Compound	Space group	System	Theory	Remark	Result	measured
VMoN2 (vanadium molybdenum nitride)	#187	-	r2SCAN	-	Debye characteristic temperature from elastic data 862.5 K	-
Sc2NaAgTe4 (scandium sodium silver telluride)	#46	-	PBEsol	-	calculated minimum direct band gap 0.683 eV	-
Pb4Se4TeZn	#107	-	r2SCAN	-	density ρ 7.586 g/cm^3; mean NN distance 2.762 Å; cell length a 4.408 Å; cell length c 30.14 Å; mean bond length between the Zn site and its 6 nearest neighbours 2.933 Å	-
AsBIn3P3	#38	-	GFN1-xTB (tight binding)	-	lowest zone-centre optic mode frequency (negative when imaginary) -56.94 cm⁻¹	-
As2Ga2ORb2	#12	-	r2SCAN	-	average electron effective mass 0.28 m₀	-
copper(II) metasilicate (CuSiO3)	#51	-2.4% biaxial strain parallel to (001), zero out-of-plane strain	rev-vdW-DF2	not the ground state; doubtful: the gap is so narrow that the bands may be inverted	hole effective mass (harmonic mean over directions) 2.169 m₀	-
triclinic tetrathiafulvalene (C6H4S4)	-	0.5 GPa	PBEsol+D3(BJ)	doubtful	average electron effective mass 2.91 m₀	-
Br8C10	#14	-	PET-MAD-S 1.6+D3(BJ) (machine-learned potential)	doubtful: it relaxed to a cell whose proportions differ from the given one's by over 8%	volume 21 A^3/atom	Br8C10 (Pbcn): volume 20.44 Å³/atom (100 K, diffraction)
intermetallic Ti4Al3	#191	-	OFR2	-	density of electronic states g(E) within roughly 0.2 eV on either side of the Fermi level 0.560 states/eV per atom	-
Mn3Si2 (manganese silicide)	#166	-	SevenNet-l3i5 (machine-learned potential)	-	C44 46.24 GPa; Poisson's ratio (Voigt–Reuss–Hill average) 0.409; longitudinal wave speed cL in a polycrystal 6.191 km/s; S-wave velocity of the polycrystalline material 2.424 km/s; Debye characteristic temperature from elastic data 348.8 K	-
CH2Br2	#15	-	r2SCAN+D3(BJ)	-	calculated band gap 4.5 eV	-
C4MoSi2Ta	#156	ordering with P3m1 symmetry, 10% of pairs unlike	HSE06	-	calculated band gap 0.0 eV	-
Ba3Mg4Zn2Sb6 (barium magnesium zinc antimonide)	#157	under uniaxial strain of -0.8% in the [11-20] direction	PBEsol	-	volume 30 A^3/atom	-
AlAsInSb	#156	-	HSE06	-	average electron effective mass 0.07 m₀	-
thallous telluride (Tl2Te)	#164	-	HSE06	-	volume 38 A^3/atom	Tl2Te (C2/c): volume 32.68 Å³/atom (293 K, diffraction)
AlAs4In5Sb2	#156	-	MS1	-	volume 30 A^3/atom	-